DFT (LDA) gives BaAu2 (space group P6/mmm, no. 191) a bulk modulus B0 of 60 GPa.
PET-OMat-S (machine-learned potential) gives Sr2GaSiP (space group P21/m, no. 11) a lowest q = 0 optical phonon frequency ν_opt (minus sign if imaginary) of 56.48 cm-1.
HSE12s predicts that B20 MnGe (+3% uniaxial deformation along [001], cell otherwise fixed) has an average DOS within approximately ±0.2 eV of the Fermi level of 0.502 states/eV per atom, a spin polarization around the Fermi energy of -40.56 % and a largest local spin magnetic moment μ_spin of 3.694 Bohr magnetons. Experimentally, unstrained MnGe (B20 cubic, P213) has an ordered moment of 1.83 μB (for Mn, 10 K, neutron powder diffraction).
DD-r²SCANH gives Cs4KCuO2S (space group P4/mmm) a calculated min. direct gap of 3.341 eV.
MACE-MPA-0 (machine-learned potential) gives Sc5SbBi4 (space group I4/m, no. 87) a G_VRH of 35.10 GPa, a Hill-averaged Young's modulus of 88.40 GPa, an elastic stiffness constant C11 of 124.0 GPa, an elastic stiffness constant C12 of 35.24 GPa, an elastic stiffness constant C13 of 24.46 GPa and an elastic stiffness constant C33 of 134.1 GPa.
hybrid DFT (HSE06) gives Ni3Rh3Al2 (space group Pmmm, no. 47) (in the unit cell of Pt3Rh3Al2) a magnetization M of 0.39 μB/atom.
PBEsol+DMFT predicts that VTiNbS6 (space group Cm, no. 8) has a maximum PM-phase persistent d-shell moment of 0.753 Bohr magnetons, a largest equal-time local magnetic moment of any d shell of 1.877 Bohr magnetons and a ratio of the quasiparticle effective mass to the band mass of 1.470.
hybrid DFT (HSE06) gives Ga2O3 (space group C2/m, no. 12) a calculated min. direct gap of 3.109 eV. When Ga2O3 (β, C2/m) is measured, the smallest direct gap is 4.9 eV (ARPES).
DFT-PBEsol predicts that GaAg3 (space group P63/mmc, no. 194) has an average volume per atom of 16.4 Å³/atom.
DFT (r2SCAN) predicts that Cu4Ge2Se3S3 (space group Pm, no. 6) has a power reflection coefficient at 589 nm of 9.343 %, a 589 nm refractive index of 1.117, an absorption index k at 589 nm of 0.668, a 193 nm refractive index of 2.160 and an absorption index k at 193 nm of 1.464.
hybrid DFT (HSE06) gives SrCaY4O8 (space group F-43m, no. 216) a calculated band-gap energy of 5.52 eV.
PET-OMAD-S (machine-learned potential) predicts that PbAg2SnS4 (space group I222, no. 23) (remark: doubtful: it relaxed to a cell whose proportions differ from the given one's by over 8%) has a lowest q = 0 optical phonon frequency ν_opt (minus sign if imaginary) of -41.16 cm-1.
hybrid DFT (HSE06) gives Mg3HgZnS5 (space group R3m) an E_form of -1.14 eV atom⁻¹.
SCAN gives CsCl-type LaP an average DOS within approximately ±0.2 eV of the Fermi level of 0.273 states/eV per atom.
DFT (r2SCAN) gives Ni7Ge (space group Fm-3m, no. 225) a magnetization M of 0.48 μB/atom.
DFT-PBEsol predicts that MgSn2As2 (space group Cmc21, no. 36) (+1% [100] uniaxial strain) has a longest As bond length in the first coordination shell of 3.092 angstrom and a ⟨ε⊥⟩ of -0.468 %.
DFT (LDA) predicts that NaLiHfF6 (space group P312, no. 149) has an average volume per atom of 11.5 Å³/atom.
M11 predicts that HgZn5S5Se (space group P3m1) (-0.8% uniaxial strain along [0001]) has an onset of the high-absorption region (α ≥ 10/μm) of 6.901 eV, a power reflection coefficient at 589 nm of 10.62 %, a 589 nm refractive index of 1.967, an absorption index k at 589 nm of 0.000, a 193 nm refractive index of 2.293 and an absorption index k at 193 nm of 0.000.
r²SCAN+D3(BJ) gives Nb2TiMoSe8 (space group Pmm2, no. 25) a density ρ of 6.142 g cm⁻³, a mean NN distance of 2.562 angstrom, a unit-cell parameter a of 3.411 angstrom, a unit-cell parameter b of 12.78 angstrom, a lattice parameter c of 5.964 angstrom and an avg. NN distance at the Ti site (6 neighbors) of 2.564 angstrom.
r²SCAN+D3(BJ)-ATM+SOC predicts that C4H5I3O3 (space group P-1, no. 2) (under an applied pressure of 6 GPa) has an average volume per atom of 12.5 Å³/atom.
DFT-PBEsol gives Ti3Sb (space group Pm-3n) (-0.8% biaxial strain in the (001) plane) an average volume per atom of 16.9 Å³/atom. As measured, unstrained Ti3Sb (Pm-3n) has a volume of 17.76 Å³/atom (diffraction).
rSCAN predicts that TaRuCo2 (space group P4/mmm) (-1.2% uniaxial strain along [100]) has an average DOS within approximately ±0.2 eV of the Fermi level of 0.942 states/eV per atom and an average vF of 3.432 10⁵ m/s.
B3LYP predicts that CaC2 (space group I4/mmm, no. 139) (under biaxial strain of +3% in the (001) plane) has a calculated band-gap energy of 3.38 eV.
DFT (r2SCAN) gives PtNi3Se6 (space group R3, no. 146) a density ρ of 7.744 g cm⁻³, a mean NN distance of 2.422 angstrom, a unit-cell parameter a of 6.200 angstrom, a lattice parameter c of 16.33 angstrom and an avg. NN distance at the Se site (4 neighbors) of 2.456 angstrom.